DFT results

PbSi5 (No. 12), biaxially strained by +2.4% in the (001) plane by HSE06 => calculated minimum vertical band gap 0.691 eV, E(ε) − E(0) 14.27 meV/atom, direction-averaged in-plane stress σ_ip (positive for tension) 4.050 GPa
ZrGeO4 (No. 65), biaxially strained by +1.6% in the (010) plane by PBEsol => calculated minimum vertical band gap 1.150 eV
KLuO2 (No. 194), lattice fixed to that of KYO2 by WC => calculated minimum vertical band gap 3.310 eV
SrIn2O4 (No. 62), +2.4% uniaxial deformation along [001] by optB88-vdW => calculated minimum vertical band gap 1.950 eV [experiment: unstrained SrIn2O4 (tunnel structure, Pnma): band gap = 3.6 eV]
SrLa2SnO6 (No. 148), -4.5% uniaxial deformation along [11-20] by HSE06 => calculated minimum vertical band gap 5.962 eV
LiZn2GaS4 (No. 121), external pressure of 15 GPa by r²SCAN0 => calculated minimum vertical band gap 5.008 eV
Sc5AgS8 (No. 216) by HSE06 => calculated minimum vertical band gap 2.410 eV
ordered Mg0.5Cd0.5Se (No. 160), -1.2% uniaxial deformation along [0001] by mTASK => calculated minimum vertical band gap 3.188 eV
SrB2Se4 (No. 66) by revPBE0 => calculated minimum vertical band gap 3.467 eV
SrCuH3 (Cmc21), at 2.5 GPa by mBEEF => calculated minimum vertical band gap 1.702 eV
InGa3N4 (Pmm2) by LDA => calculated minimum vertical band gap 0.965 eV [experiment: In0.25Ga0.75N (alloy, wurtzite, P63mc): band gap = 2.71 eV (film, spectroscopic ellipsometry)]
Cd3Hg5S6Se2 (No. 156) by sX-LDA => calculated minimum vertical band gap 0.195 eV
AgSc2AsSe2 (No. 119), +2% uniaxial deformation along [100] by DD-r²SCANH => calculated minimum vertical band gap 2.646 eV
Zr2SnS2Se4 (P3m1), +1.2% uniaxial strain along [11-20] by HSE06+D3(BJ) => calculated minimum vertical band gap 1.572 eV, E(ε) − E(0) 1.228 meV/atom, uniaxial stress (tension positive) 1.437 GPa
Li2BaSrSb2 (P-4m2) by DD-r²SCANH => calculated minimum vertical band gap 2.535 eV
InGa2AlSb4 (No. 121) by WC (remark: doubtful: the gap is so narrow that the bands may be crossed or inverted) => calculated minimum vertical band gap 0.034 eV
SnGe7Si4 (No. 156) by HISS => calculated minimum vertical band gap 0.550 eV, reciprocal of the direction-averaged inverse hole effective mass 0.179 m0
TeO3 (No. 52) by DSH => calculated minimum vertical band gap 4.768 eV
InAl5PAs5 (No. 25), external pressure of 8 GPa by HSE06 => calculated minimum vertical band gap 1.925 eV
InAl3P3As (No. 38), external pressure of 1 GPa by PBEsol+D3 => calculated minimum vertical band gap 1.058 eV
SiC (Imm2), +1.6% biaxial strain in the (100) plane, other dimensions held by mTASK => calculated minimum vertical band gap 2.357 eV [experiment: unstrained SiC (3C, F-43m): smallest direct gap = 6.0 eV (298 K)]
NaBiHf2O6 (No. 146), +2% uniaxial deformation along [11-20] by r²SCANh => calculated minimum vertical band gap 4.426 eV
Sc2GeO5 (No. 36), lattice fixed to that of Sc2SiO5 by HSE06 => calculated minimum vertical band gap 5.512 eV
MgCd3SeTe3 (R3m) by HSE06 => calculated minimum vertical band gap 1.631 eV
GaAlB2N4 (No. 8), biaxially strained by -1.6% in the (100) plane by TPSSh => calculated minimum vertical band gap 4.891 eV
HfZr2TiO8 (No. 6) by DSH => calculated minimum vertical band gap 7.452 eV
tetragonal BaPbO3 (I4/mcm), -2% biaxial strain in the (100) plane by HSE06 => calculated minimum vertical band gap 0.425 eV
Rb3WO3F3 (No. 146) by HSE06 => calculated minimum vertical band gap 6.216 eV
C2INO (No. 2), lattice fixed to that of C2BrNO by WC => calculated minimum vertical band gap 2.008 eV
ordered Mg0.5Hg0.5S (No. 156) by MS-PBEl => calculated minimum vertical band gap 0.816 eV
CdSiP2 chalcopyrite, +3.6% uniaxial deformation along [110] by r2SCAN => calculated minimum vertical band gap 1.349 eV [experiment: unstrained CdSiP2 (chalcopyrite, I-42d): smallest direct gap = 2.71 eV (90 K, thermoreflectance)]
CaLu2O4 (Fd-3m) by DD-RSH-CAM => calculated minimum vertical band gap 7.236 eV